SmZrF7 (P21): theory against experiment

Volume
- calculated, PBE0: 16.38 Å³/atom
- calculated, r2SCAN: 16.17 Å³/atom
- calculated, PBE: 16.78 Å³/atom
- lab: 15.87 Å³/atom (diffraction)